Simulation summary

With DFT-r2SCAN, we obtain for monoclinic Sc6AsP2Sb3 (No. 12) a lattice parameter a of 6.824 angstrom, a length of lattice vector b of 11.81 angstrom, a unit-cell parameter c of 6.988 angstrom, a crystallographic density Dx of 4.812 g/cc, an average distance from each atom to its closest neighbor of 2.750 angstrom and a cell angle beta (conventional cell) of 109.0 deg.
Calculations on Mg2LaTaO6 (R-3) (at 7.5 GPa) with DFT-r2SCAN yield an optical transition energy (median) of 9.165 eV.
In the lab, Mn (I-43m) at ambient pressure shows a volume of 12.20 Å³/atom (diffraction). Calculations on hexagonal Mn (manganese) (No. 194) (at 10 GPa, started as P63/mmc) with MEAM (force field) yield a mean atomic volume of 11.7 A^3/atom.
With r2SCAN+D3(BJ), we obtain for tetragonal NbTaO (No. 99) an average DOS within approximately ±0.2 eV of the Fermi level of 0.542 states/eV per atom.
Calculations on tetragonal ZnAuAgSiTe4 (No. 82) with PET-MAD-S 1.6 (machine-learned potential) yield a mean atomic volume of 29.6 A^3/atom.
Calculations on Pt2Pd3Si4 (P3m1) (at 5 GPa) with PET-OMat-S (machine-learned potential) yield a mean atomic volume of 15.8 A^3/atom.
Calculations on hexagonal Ti2Se3Te (No. 187) (-2.4% uniaxial strain along [0001]) with HSE06+D3(BJ) yield an average DOS within approximately ±0.4 eV of the Fermi level of 0.276 states/eV per atom.
Calculations on TaNbWMo (F-43m) with HSE12s yield a calculated VBM–CBM gap of 0.00 eV.
Measurements on C18H10Cl2O2S2 (P-1) find an optical gap of 2.08 eV (295 K, optical spectroscopy). With r2SCAN+D3(BJ), we obtain for triclinic C18H10Cl2O2S2 (No. 2) a calculated direct gap Eg,dir of 1.430 eV.
Calculations on corundum-type vanadium sesquioxide (No. 167) (+1.12% shear strain between [0001] and [11-20]) with DFT-PBEsol (remark: doubtful) yield an energy difference ΔE with respect to the unstrained lattice of 0.616 meV/atom and a tangential stress of 1.853 GPa.
With SevenNet-l3i5 (machine-learned potential), we obtain for orthorhombic Sn2NiBa (No. 63) a formation enthalpy of -0.51 eV atom⁻¹.
Calculations on orthorhombic Sn3S (No. 25) (+2% biaxial strain in the (001) plane) with DFT-r2SCAN yield a mean atomic volume of 27.8 A^3/atom.